When the (010) surface plane of Ga₂InN₃ in Imm2, No. 44 (15.0 Å film) is calculated with rev-vdW-DF2, the ionization energy is 6.1 eV.

We ran HSE06@PBE on Mg3ZnTe4 in P63mc and found that its calculated band gap is 2.6 eV.

We ran SevenNet-0 (machine-learned potential) on the (100) surface plane of TiGeSb in P4/nmm, No. 129 (5.5 Å film) and found that its surface energy is 1.0 J/m².

When NiPdIr₂SiGe₃ in Pm, No. 6 is calculated with LDA, the calculated band gap is 0.0 eV.

We ran PBE on the (100) surface plane of NiLaBN in P4/nmm, No. 129 (7.5 Å film) and found that its density of states within about 0.2 eV of the Fermi level is 0.519 states/eV per atom.

When the (112̄0) surface plane of PdNa₂C₂ in P3̄m1, No. 164 (4.5 Å film) is calculated with PBE, the electron affinity is 2.0 eV.

We ran PBE on a neutral As antisite on the Al site (AsAl) in AlGa₂As₃ in Cm, No. 8 (30-atom cell, from the pure elements) (remark: doubtful: it includes the strain energy of another functional's geometry) and found that its formation energy is 2.2 eV.

We ran PW91 on GaTlTeSe in Ima2, No. 46 (remark: doubtful: it includes the strain energy of another functional's geometry) and found that its energy of mixing from TlGaTe2 and TlGaSe2 in the I4/mcm structure is 10.43 meV/atom.

We ran PET-OMat-S (machine-learned potential) on the (11-20) surface of hexagonal WO3 in P6/mmm (8.6 Å film) and found that its surface energy is 1.3 J/m².

We ran PBEsol on V₂CuO₆ in P1̄, No. 2 and found that its calculated band gap is 0.5 eV.

When Mg₂Cd₂S₃Se in Pmm2, No. 25 is calculated with r2SCAN, the calculated widest gap near the Fermi level is 2.161 eV and the calculated gap between filled and empty levels is 2.161 eV.

When the (010) surface plane of beta-TaNO in P2₁/c, No. 14 (5.1 Å film) is calculated with HSE06@PBE, the calculated band gap is 1.8 eV. Experiment gives bulk TaNO (P21/c) a band gap of 2.4 eV.

When a Tl dopant on a Cs site (TlCs) in TaCsTe₃ in P6₃/mmc, No. 194 (1 in 6) is calculated with r2SCAN (remark: doubtful: the cells may differ in a second way, such as a distortion that only some of them made, so their differences needn't come from the stated change), the density of states within about 0.4 eV of the Fermi level is 0.338 states/eV per atom.

We ran PBEsol on the (101) surface plane of CuO in P4₂/mmc, No. 131 (12.6 Å film) and found that its surface energy is 0.7 J/m².

When a nanosheet of BiSbTe₃ in R3m, No. 160 (1 layer) is calculated with PBEsol+D3(BJ) (remark: doubtful), the electron affinity is 4.4 eV.

When a neutral P vacancy (site 1 of 3) in Ga5AlP3As3 in Pm (24-atom cell, from the pure elements) is calculated with PBEsol, the formation energy is 3.0 eV.

We ran PBE on TiWTaC3 in P3m1 and found that its calculated band gap is 0.0 eV.

We ran r2SCAN on a neutral P vacancy defect (VP) (next to 6 Hf and 3 Ru) in RuHfP in P31m, No. 157 (27-atom cell) and found that its density of states within about 0.4 eV of the Fermi level is 0.419 states/eV per atom.

When MnP-type NiSi in Pnma, No. 62 is calculated with PBE, the volume is 12 Å³ per atom. Measurements on it find a volume of 12.09 Å³/atom (diffraction).

When Y3NbO7 in Cmcm is calculated with PBE, the hole mass (harmonic mean over directions) is 2.051 m_e.

When a neutral Cd vacancy defect (VCd) in ZnCdTe₂ in P3m1, No. 156 (36-atom cell) is calculated with PBE, the mean outward shift of the defect site's first shell of neighbours is -0.279 Å and the largest shift of a host atom is 0.319 Å.

We ran PBEsol on a neutral Sn vacancy (10-fold site) in Zr2IrAuSn2 in R3m (24-atom cell, from the pure elements) and found that its formation energy is 4.5 eV.

We ran AM05 on rutile VO2 in P42/mnm and found that its magnetic moment is 0.3 μB per atom.

We ran rVV10 on a nanosheet of TiHfS₂Se₂ in P2/m, No. 10 (2 layers) and found that its electron affinity is 5.6 eV.

We ran PBE on Al₂GaBN₄ in Fmm2, No. 42 and found that its lattice constant a is 5.997 Å, its lattice constant b is 12.02 Å and its lattice constant c is 8.556 Å.

When a neutral H interstitial defect (Hᵢ) in MnCs₂Te₂ in C2/c, No. 15 (30-atom cell) is calculated with r2SCAN+rVV10, the net spin moment of the cell is 1 μB and the largest spin moment on one atom is 4.347 μB.

When an As dopant on a Te site (AsTe) (site 8 of 8) in SnMo₂WTe₈ in Pm, No. 6 (1 in 16) is calculated with PBE+D3(BJ), the density of states within about 0.4 eV of the Fermi level is 0.472 states/eV per atom.

When a nanosheet of TiSTe in P3m1, No. 156 (3 layers) is calculated with LDA (remark: doubtful), the density of states within about 0.2 eV of the Fermi level is 0.398 states/eV per atom.

When the (001) surface plane of NiRuMo in C2/m, No. 12 (12.0 Å film) is calculated with r2SCAN+rVV10, the work function is 4.9 eV.

We ran BKS (force field) on the (010) surface plane of SiO₂ in Pna2₁, No. 33 (10.7 Å film) (remark: doubtful) and found that its surface energy is 2.8 J/m². In the lab, SiO2 (phase not stated) shows a mean surface energy of 0.287 J/m² (surface free energy in vacuo).

We ran HSE06 on NiWO4 in P2/c and found that its magnetic moment is 0.3 μB per atom.

When the (110) surface of AgPS3 in C2/m (11.3 Å film) is calculated with PBE, the calculated band gap is 1.5 eV.